tetragonal hafnium oxide (at 2.5 GPa) was studied in DFT-PBE (remark: doubtful), where its static k value equals 102. In experiments on HfO2 (phase not stated), the static permittivity is 25 (gate dielectric).
Within DFT-PBE, MgSiN2 (R3m) is found to have a static k value of 10. As measured, MgSiN2 (Pna21) has a static permittivity of 10 (powder).
Within DFT-PBEsol, HfNF (No. 216) is found to have a static k value of 28.
Within DFT-PBE, NaLiSe (No. 216) (-2.25% biaxial strain in the (001) plane, other dimensions held) is found to have a static k value of 8.
beryllium selenate (No. 82) was studied in DFT-PBEsol, where its static k value equals 5.
rutile germanium dioxide (at 10 GPa) was studied in DFT-PBEsol, where its static k value equals 13. When GeO2 (P42/mnm) at ambient pressure is measured, the static permittivity is 14.5 (single crystal, in the basal plane, infrared reflectance).
Within DFT-PBEsol, calcium fluoride (No. 58) is found to have a static k value of 7. In experiments on CaF2 (Fm-3m), the static permittivity is 6.8 (at 300 K, by the method of substitution, on single crystals).
HZO (No. 115) (-2.25% biaxial strain in the (001) plane, other dimensions held) was studied in DFT-PBE, where its static k value equals 44. In experiments on Hf0.5Zr0.5O2 (alloy, Pca21), the static permittivity is 36 (10 nm film, 1 kHz, zero bias, oxygen-rich (10 s ozone dose), ferroelectric, small-signal capacitance).
Within DFT-PBEsol, InBN$_{2}$ (No. 156) (remark: doubtful) is found to have a static k value of 24.
Within DFT-PBEsol, scandium oxysulfide (No. 194) (+1.5% uniaxial strain along [1-100]) is found to have a static k value of 17.
Within DFT-PBEsol, Al$_{2}$PAs (No. 160) (-2.4% biaxial strain in the (0001) plane) is found to have a static k value of 11.
Within DFT-PBE, In$_{2}$GaAlO$_{6}$ (No. 187) (+1% biaxial strain in the (0001) plane) is found to have a static k value of 12.